DFT results

Q: What does DFT (PBE) give for the Fe-Co-Pt-Ni compound Fe$_{3}$CoPt$_{4}$Ni$_{4}$ in Pmm2 (-1% uniaxial strain along [100])?
A: The calculated energy band gap is 0.00 eV.

Q: What does RPBE give for a sheet of Mo2VS4Se2?
A: The enthalpy of formation is -0.78 eV atom⁻¹.

Task: estimate the DFT (PBEsol) result for the Ag-Au-Pd-Sn compound AgAuPdSn in Pm.
Answer: enthalpy of formation -0.24 eV atom⁻¹

Q: What does DFT (LDA) give for TiMoS$_{2}$Se$_{2}$ in P3m1 (+1% uniaxial strain along [11-20])?
A: The cell volume per atom is 18.7 Å^3/atom.

Q: What does DFT (PBEsol) give for LaAl2Ge2 in P-3m1 (+1.5% biaxial strain in the (0001) plane) (remark: without LO-TO splitting)?
A: The highest Γ-point phonon frequency is 279 cm-1.

Q: What does DFT (PBE) give for the indium gallium phosphide InGaP$_{2}$ in P3m1 (-1.5% biaxial strain in the (10-10) plane)?
A: The cell volume per atom is 23.1 Å^3/atom.

Task: estimate the LAK result for MoVF6Cl2 in Fm-3m (remark: not the ground state).
Answer: calculated energy band gap 0.00 eV

Task: estimate the GW (G₀W₀@PBE) result for the yttrium aluminum nitride YAl$_{3}$N$_{4}$ in P3m1.
Answer: calculated energy band gap 3.31 eV

Q: What does MACE-MPA-0 (machine-learned potential) give for the hafnium titanium iron hydride HfTiFe$_{2}$H$_{2}$ in Amm2?
A: The bulk modulus K is 156 GPa.

Task: estimate the DFT (PBEsol) result for cadmium dolomite (MgCdC$_{2}$O$_{6}$).
Answer: density ρ 4.150 g/cm3, mean NN distance 1.471 Å, lattice parameter a 4.794 Å, lattice parameter c 15.48 Å and ⟨d$_{NN}$⟩ (Mg site, 6-fold coordination) 2.086 Å
In experiments on it, a = 4.779, c = 15.688 Å (295 K, powder XRD).

Task: estimate the DFT (LDA) result for the zinc cadmium oxide ZnCd$_{3}$O$_{4}$ in P$\bar{4}$3m (-0.5% biaxial strain in the (111) plane).
Answer: cell volume per atom 14.5 Å^3/atom

Q: What does DFT (PBE) give for a sheet of SnO?
A: The valence band maximum below the vacuum level is 5.39 eV.

Task: estimate the RPBE result for Pt$_{2}$Ni$_{2}$SiGe$_{3}$ in Pm (+1% uniaxial strain along [001]).
Answer: near-Fermi-level density of states (DOS, window half-width ≈ 0.2 eV) 0.368 states/eV per atom

Q: What does DFT (PBEsol) give for the niobium iron silicide NbFe$_{6}$Si$_{6}$ in P6/mmm?
A: The cell volume per atom is 11.7 Å^3/atom.

Task: estimate the DFT (PBEsol) result for Na$_{4}$MnN$_{2}$S in P4/mmm (at 3 GPa).
Answer: cell volume per atom 14.4 Å^3/atom

Q: What does MACE-MPA-0+D3(BJ) (machine-learned potential) give for the lithium niobium bismuth oxide Li$_{2}$NbBiO$_{6}$ in R3 (R3 order with 50% unlike pairs)?
A: The enthalpy of formation is -1.94 eV atom⁻¹.

Q: What does DFT (PBE) give for titanium dioxide in P3$_{2}$21?
A: The cell volume per atom is 20.1 Å^3/atom.
In the lab, TiO2 (P42/mnm) shows a volume of 10.39 Å³/atom (300 K, diffraction).

Task: estimate the DFT (PBEsol) result for the titanium chromium oxide TiCr$_{3}$O$_{6}$ in R3 (remark: without LO-TO splitting).
Answer: highest Γ-point phonon frequency 609 cm-1

Task: estimate the vdW-DF-cx result for Cd$_{2}$PCl in R3m (+2.4% biaxial strain in the (0001) plane).
Answer: cell volume per atom 28.6 Å^3/atom

Task: estimate the PBE+D3(BJ) result for the hafnium tin sulfide HfSn$_{2}$S$_{6}$ in C2/m (at 3 GPa).
Answer: d$_{max}$ from S to its first coordination shell 2.590 Å and (V − V$_{0}$)/V$_{0}$ -7.180 %

Task: estimate the LDA (VWN) result for SnSeTe in P3m1.
Answer: near-Fermi-level density of states (DOS, window half-width ≈ 0.2 eV) 0.527 states/eV per atom and avg. Fermi velocity v$_{F}$ 7.185 10⁵ m/s

Q: What does PBE+D3(BJ) give for beryllium sulfate in F$\bar{4}$3m?
A: The enthalpy of formation is -1.81 eV atom⁻¹.
Experimentally, BeSO4 (α, I-4) has a formation enthalpy of -288.05 kcal/mol (298 K).

Task: estimate the rev-vdW-DF2 result for HfMoSe3Te in P3m1 (+1.12% shear strain between [11-20] and [0001]).
Answer: near-Fermi-level density of states (DOS, window half-width ≈ 0.2 eV) 0.376 states/eV per atom, strain energy per atom 0.080 meV/atom and shear stress σ$_{s}$ 0.108 GPa

Q: What does WC give for the hafnium platinum silicide Hf$_{4}$PtSi$_{3}$ in Pm?
A: The near-Fermi-level density of states (DOS, window half-width ≈ 0.2 eV) is 0.585 states/eV per atom.

Q: What does PBE+D3 give for the magnesium copper oxide Mg$_{3}$Cu$_{2}$O$_{5}$ in Immm?
A: The magnetization M is 0.20 μ_B/atom.

Q: What does DFT (PBE) give for TaWO4 in Cmmm (+2% biaxial strain in the (001) plane)?
A: The d$_{max}$ from Ta to its first coordination shell is 2.093 Å and the out-of-plane strain normal to (001) is -1.313 %.

Task: estimate the DFT (r2SCAN) result for the iron lanthanum bismuth oxide FeLa$_{2}$BiO$_{6}$ in R$\bar{3}$ (+1.6% uniaxial strain along [1-100], other dimensions held).
Answer: mean NN distance 2.143 Å, minimum distance from O to its nearest neighbors 2.040 Å and d$_{max}$ from O to its first coordination shell 2.055 Å

Task: estimate the DFT (PBE) result for SnPS$_{3}$ in P2$_{1}$/c.
Answer: lattice parameter a 6.626 Å, length of lattice vector b 7.705 Å, lattice parameter c 11.44 Å, density ρ 3.364 g/cm3, mean NN distance 2.186 Å and cell angle beta (conventional cell) 123.8 °
In the lab, SnPS3 (monoclinic, second modification) shows a density of 3.56 g/cm³.

Task: estimate the MS2 result for tetragonal Na2PdI6 in #139 (remark: doubtful: it includes the strain energy of another functional's geometry).
Answer: enthalpy of formation -0.71 eV atom⁻¹

Task: estimate the PBE+D3 result for rock salt silver bromide.
Answer: cell volume per atom 23.7 Å^3/atom
As measured, it has a volume of 24.04 Å³/atom (diffraction).

Q: What does DFT (LDA) give for the lanthanum bismuth aluminum oxide La$_{2}$BiAlO$_{6}$ in P4/mmm (remark: doubtful: it includes the strain energy of another functional's geometry)?
A: The enthalpy of formation is -2.69 eV atom⁻¹.

Q: What does DFT (r2SCAN) give for La$_{2}$SbF$_{2}$Cl in P4mm (on the lattice of La2AsF2Cl)?
A: The VRH shear modulus G is 36.14 GPa, the isotropic Young's modulus in the Voigt–Reuss–Hill (VRH) scheme is 96.79 GPa, the second-order elastic constant C$_{11}$ is 155.8 GPa, the second-order elastic constant C$_{12}$ is 62.62 GPa and the second-order elastic constant C$_{13}$ is 85.06 GPa.